* HfTa2O6 [P-3m1]: PBEsol average volume per atom 10.2 Å^3/atom
* otavite (cadmium(II) carbonate): PET-MAD-S 1.6 (machine-learned potential) average volume per atom 11.5 Å^3/atom [measured: volume 11.39 Å³/atom (diffraction)]
* half-Heusler lithium zinc arsenide: PET-OMAD-S (machine-learned potential) average volume per atom 16.9 Å^3/atom
* AlGaInO<sub>6</sub>Sc [R3, no. 146]: SevenNet-0 (machine-learned potential) average volume per atom 10.8 Å^3/atom
* Ge<sub>2</sub>Hf<sub>3</sub>Rh<sub>3</sub>Si [P-6, no. 174]: PBEsol average volume per atom 15.9 Å^3/atom
* Ga3Al3AsSb5 [Cm]: LDA average volume per atom 27.1 Å^3/atom
* ordered Sn<sub>0.75</sub>Si<sub>0.25</sub>O<sub>2</sub> [Cmmm, no. 65]: PBEsol average volume per atom 11.0 Å^3/atom
* vanadium tantalum oxide (VTaO<sub>4</sub>) [Pmma, no. 51]: MACE-MPA-0 (machine-learned potential) average volume per atom 18.8 Å^3/atom
* ordered W<sub>0.25</sub>Mo<sub>0.75</sub>S<sub>1.5</sub>Te<sub>0.5</sub> [Pm, no. 6]: PBE+D3(BJ) average volume per atom 19.2 Å^3/atom
* indium aluminum gallium nitride (In<sub>2</sub>Al<sub>3</sub>GaN<sub>6</sub>) [P1, no. 1]: SevenNet-0 (machine-learned potential) average volume per atom 12.4 Å^3/atom
* scandium yttrium nitride (ScYN<sub>2</sub>) [P4/mmm, no. 123]: PET-OMat-S (machine-learned potential) average volume per atom 13.2 Å^3/atom
* O<sub>3</sub>SYb<sub>4</sub> [Pm-3m, no. 221]: PBE (remark: doubtful) average volume per atom 16.1 Å^3/atom
* titanium(IV) oxide (TiO<sub>2</sub>) [P3<sub>2</sub>21, no. 154]: PET-OMAD-S (machine-learned potential) average volume per atom 19.6 Å^3/atom [measured: TiO2 (P42/mnm): volume 10.41 Å³/atom (diffraction)]
* diantimony triselenide (Sb<sub>2</sub>Se<sub>3</sub>) [Pnma, no. 62]: rev-vdW-DF2 average volume per atom 28.6 Å^3/atom [measured: volume 26.92 Å³/atom (diffraction)]
* Al2In2Sb3N [Cmm2]: MACE-MPA-0 (machine-learned potential) average volume per atom 26.4 Å^3/atom
* ordered HgS<sub>0.5</sub>Te<sub>0.5</sub> [P3m1, no. 156]: Stillinger-Weber (force field) average volume per atom 29.0 Å^3/atom
* InGaAl4P4As2 [C2]: r2SCAN average volume per atom 22.1 Å^3/atom
* wurtzite AlSb [P63mc]: rSCAN average volume per atom 29.5 Å^3/atom [measured: AlSb (F-43m): volume 28.86 Å³/atom (diffraction)]
* hexagonal GaTe [P63/mmc]: rev-vdW-DF2 average volume per atom 30.8 Å^3/atom [measured: GaTe (C2/m): volume 29.94 Å³/atom (diffraction)]
* ordered CaCl<sub>1.5</sub>Br<sub>0.5</sub> [P-6m2, no. 187]: PBEsol average volume per atom 34.2 Å^3/atom
* lanthanum yttrium aluminum oxide (LaYAl<sub>2</sub>O<sub>6</sub>) [R32, no. 155]: MACE-MPA-0 (machine-learned potential) average volume per atom 10.8 Å^3/atom
* dhcp aluminium [P6<sub>3</sub>/mmc, no. 194]: MACE-MPA-0 (machine-learned potential) average volume per atom 16.5 Å^3/atom [measured: Al (Fm-3m): volume 16.41 Å³/atom (diffraction)]
* Si5C [I-4m2]: PBEsol average volume per atom 16.4 Å^3/atom
* AlAs<sub>2</sub>Ga<sub>2</sub>P [P3m1, no. 156]: PET-OMAD-S (machine-learned potential) average volume per atom 21.9 Å^3/atom